Computed values

evGW0 from r2SCAN run on cesium phosphate (Cs3PO4) in P21/m finished: minimum vertical QP gap in eigenvalue-only self-consistent GW with fixed W (evGW0) = 6.86 eV
evGW0 from r2SCAN run on CaZn2N2 in P-3m1 finished: minimum vertical QP gap in eigenvalue-only self-consistent GW with fixed W (evGW0) = 2.05 eV; vs observed: band gap = 1.98 eV (trigonal, isostructural to CaMg2N2, ceramic, 10 K, photoluminescence)